Ca2 Cl1 Cu1 O2 (space group R-3m, #166)
functional: PET-OMAD-S+D3(BJ) (machine-learned potential)
atomic volume: 17 Å^3/atom

zinc silicate-III (space group Pnma, #62), +4.5% shear deformation between [001] and [010]
functional: HSE06
remark: without LO-TO splitting
maximum zone-center phonon frequency (no LO-TO splitting): 1035 1/cm

Ga3 Hf1 Ti2 (space group P-3m1, #164)
functional: PBEsol
remark: without LO-TO splitting
maximum zone-center phonon frequency (no LO-TO splitting): 242 1/cm

TiZrTaSe6 (space group P3m1)
functional: rVV10
atomic volume: 24 Å^3/atom

Al1 As3 Ga7 N5 (space group P3m1, #156), -3% isotropic strain within the (0001) plane
functional: PBEsol
ε<sub>zz</sub> (z normal to the (0001) plane): 1.696 %

K2HgBr3Cl (space group Cm)
functional: LDA
remark: doubtful: it relaxed to a cell whose proportions differ from the given one's by over 8%
formation energy per atom: -1.5 eV/atom

permingeatite (Cu<sub>3</sub>SbSe<sub>4</sub>)
functional: PBEsol+D3
remark: doubtful: it includes the strain energy of another functional's geometry
formation energy per atom: -0.1 eV/atom
observed: formation enthalpy -178 kJ/mol (at 298 K, by electromotive force measurements)

HfS (space group I41md), on the lattice of TiS
functional: CHGNet 0.3.0 (machine-learned potential)
lowest optical-branch frequency at the BZ center (negative for an imaginary mode): 118.5 1/cm

Ga2 Ge1 Se1 (space group I-42d, #122), under 8 GPa
functional: HSE06
change in cell volume: -10.20 %

Cr1 Fe1 Pt2 (space group I-4m2, #119)
functional: PBEsol
net magnetization: 0.1 μB per atom

Cd1 Li1 Na1 O2 (space group P3m1, #156), -3% isotropic strain within the (11-20) plane
functional: r2SCAN
E<sub>strain</sub>: 9.426 meV per atom
average in-plane normal stress (+ tensile, − compressive): -4.226 GPa

Ir1 P1 S1 (space group P2<sub>1</sub>3, #198)
functional: r2SCAN
atomic volume: 15 Å^3/atom

Bi2 S4 Sr3 Te2 (space group R-3m, #166)
functional: rVV10
C<sub>13</sub>: 26.40 GPa
C<sub>33</sub>: 53.54 GPa
C<sub>44</sub>: 25.69 GPa
polycrystalline Poisson's ratio ν (Hill average): 0.254

Ga1 N5 Y4 (space group Immm, #71)
functional: HSE06
calculated energy band gap: 1.6 eV

MgTiAuPt (space group F-43m)
functional: PBEsol
lowest optical-branch frequency at the BZ center (negative for an imaginary mode): 57.94 1/cm

Ag1 Ga1 Zr4 (space group I422, #97)
functional: MACE-MPA-0 (machine-learned potential)
lowest optical-branch frequency at the BZ center (negative for an imaginary mode): 53.52 1/cm

YCo2NiB (space group P4/mmm)
functional: HSE06
polycrystalline Poisson's ratio ν (Hill average): 0.296
v<sub>L</sub> (polycrystal): 6.205 km s⁻¹
polycrystalline shear wave velocity: 3.343 km s⁻¹
elastic Debye temperature θ<sub>D</sub>: 484.9 K

Cu1 In1 Sn1 Te4 (space group I-4, #82)
functional: HSE06
density: 5.672 g/cm³
average nearest-neighbor distance ⟨d<sub>NN</sub>⟩: 2.667 angstrom
unit cell dimension a: 6.229 angstrom
lattice parameter c: 12.18 angstrom
⟨d⟩ from the In site to its 4 NNs: 2.811 angstrom

Ag2 Cd1 O4 (space group I4<sub>1</sub>/a, #88)
functional: HSE06
calculated E<sub>g</sub> (direct): 2.162 eV

F3 Na3 O3 W1 (space group R3, #146)
functional: r2SCAN
remark: doubtful
hole eff. mass (directional harmonic avg.): 9.098 m₀

MgSnO3 (space group P21/m), -3% biaxial strain in the (001) plane
functional: HSE06+D3(BJ)
lowest optical-branch frequency at the BZ center (negative for an imaginary mode): 81.50 1/cm

Cd2 O6 Sb1 Y1 (space group R3, #146)
functional: r2SCAN+D3(BJ)
lowest optical-branch frequency at the BZ center (negative for an imaginary mode): 90.02 1/cm
average high-frequency dielectric constant: 4.163
directionally averaged long-wavelength refractive index: 2.040
birefringence Δn (n<sub>e</sub> − n<sub>o</sub>): -0.055

Dy2 Ni2 Te1 (space group P-6m2, #187)
functional: LDA+U+SOC
net magnetization: 2.1 μB per atom

B1 cadmium(II) oxide, -1.6% isotropic strain within the (001) plane
functional: PBEsol
atomic volume: 13 Å^3/atom
observed: unstrained CdO (Fm-3m): volume 12.94 Å³/atom (diffraction)